With r2SCAN, we obtain for Ir$_2$MnTe$_6$ (C2/m) a formation energy of -0.33 eV/atom.
With HSE06, we obtain for a neutral B monovacancy (site 1 of 2) in In$_2$B$_2$PAs$_3$ (Cm) (32-atom cell) a computed energy separation between the highest filled and lowest empty states of 0.000 eV.
Calculations on the (0001) surface plane of VIr$_3$ (P6$_3$/mmc) (8.6 Å film) with r2SCAN yield a mean NN distance of 2.572 angstrom, an extent of the slab's atomic coordinates along the surface normal of 6.395 angstrom and a shortest interatomic distance d$_{min}$ of 2.562 angstrom.
With rVV10, we obtain for Co$_2$Te$_2$ClBr (Pmm2) a magnetic moment of 0.02 μB per atom.
With LDA, we obtain for substitutional Ti on the Al site (site 1 of 2) in InAl$_2$As$_3$ (Cc) (1 in 12) a net magnetic moment of the simulation cell (spin only) of 1 Bohr magnetons and a maximum local spin moment of 0.909 Bohr magnetons.
With LDA, we obtain for neutral antisite Cu on the Sn sublattice in Sr$_2$Cu$_4$SnGe$_3$ (P$\bar{4}$m2) (40-atom cell, from the pure elements) (remark: doubtful: it includes the strain energy of another functional's geometry) a ΔE$_f$ of 0.98 eV.
With PBEsol, we obtain for LaCrCl$_5$F (I4mm) (remark: doubtful) a CBM effective mass of 0.91 m_e.
Calculations on the (100) surface plane of Sr$_2$TeH$_2$ (I4/mmm) (10.3 Å film) with r2SCAN yield an extent of the slab's atomic coordinates along the surface normal of 8.238 angstrom and a shortest interatomic distance d$_{min}$ of 2.290 angstrom.
With LDA, we obtain for the (100) surface plane of BaPdP (I4$_1$md) (10.9 Å film) an E$_{vac}$ − E$_F$ of 3.24 eV.
Calculations on the (001) surface of LaCrS3 (Pnma) (19.4 Å film) with HSE06 yield a surface energy per unit area of 0.77 J/m^2.
With HSE06, we obtain for CsCN4O2 (P-1) a computed min. direct gap of 2.700 eV.
Calculations on the (001) surface plane of Ir$_5$Rh$_4$ (Immm) (17.1 Å film) with r2SCAN yield an E$_{vac}$ − E$_F$ of 5.46 eV.
Calculations on neutral antisite Cs on the K sublattice in Cs$_4$KCuO$_2$Se (P4/mmm) (36-atom cell, from the pure elements) with SevenNet-l3i5 (machine-learned potential) yield a ΔE$_f$ of 0.18 eV.
Calculations on Sr2Au3AgGa4 (C222) with LDA yield an average DOS within approximately ±0.4 eV of the Fermi level of 0.452 states/eV per atom.
With r²SCAN+rVV10, we obtain for substitutional As on the Se site in cobalt(II) selenide (P$\bar{3}$m1) (1 in 18) an average DOS within approximately ±0.4 eV of the Fermi level of 0.930 states/eV per atom.
With PBEsol, we obtain for Ca$_2$Zn$_2$P$_3$ (P$\bar{1}$) a computed width of the largest electronic gap close to E$_F$ of 0.248 eV and a computed energy separation between the highest filled and lowest empty states of 0.248 eV.
Calculations on neutral antisite Ni on the Si sublattice (site 2 of 2) in RuCoNi$_2$Si$_8$ (I4/mmm) (24-atom cell, from the pure elements) with optB88-vdW (remark: doubtful: it includes the strain energy of another functional's geometry) yield a ΔE$_f$ of 0.48 eV.
Calculations on substitutional As on the S site in CuHfNS (R$\bar{3}$m) (1 in 8) with HSE06 yield a computed width of the largest electronic gap close to E$_F$ of 1.019 eV and a computed energy separation between the highest filled and lowest empty states of 0.000 eV.
Calculations on Ag$_2$SiS$_3$ (Cmc2$_1$) with LMBJ yield a CBM effective mass of 0.34 m_e.
With PBEsol, we obtain for BaSr$_3$Zn$_2$ (P4mm) a K$_0$ of 19 GPa.
With PET-OMat-S (machine-learned potential), we obtain for a neutral N monovacancy (next to 3 V and 3 Zr) in HfZr$_2$V$_2$N$_5$ (R$\bar{3}$m) (40-atom cell, from the pure elements) a ΔE$_f$ of 2.63 eV.
With r²SCAN0, we obtain for substitutional As on the O site (2-fold site) in copper metasilicate (Pmma) (1 in 24) (remark: not the ground state; doubtful: the run may have ended in a false, metastable or unconverged electronic or spin state) a computed width of the largest electronic gap close to E$_F$ of 3.159 eV, a computed energy separation between the highest filled and lowest empty states of 3.159 eV, a net magnetic moment of the simulation cell (spin only) of 3 Bohr magnetons and a maximum local spin moment of 0.835 Bohr magnetons. Experiment gives undoped CuSiO3 (dehydrated dioptase, R-3) a band gap of 3.52 eV (powder, 300 K, UV-VIS reflectance).
With r2SCAN, we obtain for Mg$_3$La$_3$Cu$_3$As$_5$P (P31m) a volume of 22.0 Å3/atom.
Calculations on Al substituting for Si in Ge8SiC (Imm2) (1 in 5) with r2SCAN yield an average DOS within approximately ±0.4 eV of the Fermi level of 0.097 states/eV per atom.
With r2SCAN, we obtain for a neutral Zr-on-Li antisite (site 1 of 2) in Li2MnZrSe4 (P2/m) (32-atom cell) (remark: not the ground state) an avg. 1NN radial relaxation around the defect (+ outward, − inward) of -0.060 angstrom and a greatest distance moved by any host atom of 0.170 angstrom.
With PBEsol, we obtain for Ni substituting for Zr in Zr2Si (I4/mcm) (1 in 16) an average DOS within approximately ±0.4 eV of the Fermi level of 0.685 states/eV per atom.
With r2SCAN, we obtain for Pb substituting for Sb in Zr5Al2Sb (Fmmm) (1 in 4) a substitution energy of 1.37 eV.
Calculations on As substituting for Si in ilmenite-type ZnSiO3 (R-3) (1 in 8) with PBEsol+D3 (remark: doubtful: it includes the strain energy of another functional's geometry) yield a substitution energy of 6.10 eV.
With HSE06, we obtain for Na$_2$CdSiSeS$_3$ (Cm) a formation energy of -0.95 eV/atom.
With PBEsol, we obtain for the (10-11) surface of Hf2C (R-3m) (11.1 Å film) an average DOS within approximately ±0.2 eV of the Fermi level of 0.649 states/eV per atom.
Calculations on the (100) surface plane of MgZn$_2$SSe$_2$ (I$\bar{4}$m2) (9.9 Å film) with HSE03 (remark: doubtful: it includes the strain energy of another functional's geometry) yield a surface energy per unit area of 0.42 J/m^2.
Calculations on the (110) surface plane of Ti$_3$InAl$_2$ (P4/mmm) (4.0 Å film) with r²SCAN+SOC yield an average DOS within approximately ±0.2 eV of the Fermi level of 2.001 states/eV per atom.